{"compound": "yttrium tantalate", "space_group": "P4̄m2", "system": "under 12 GPa pressure", "method": "PW91", "volume [Å³ per atom]": 10.9, "lab value": "YTaO4 (P2/c) at ambient pressure: volume 12.25 Å³/atom (diffraction)"}
{"compound": "NiAg₃", "space_group": "Pm3̄m", "system": "at the lattice parameters of PtAg₃", "method": "DFT (PBE)", "calculated band gap [eV]": 0.00}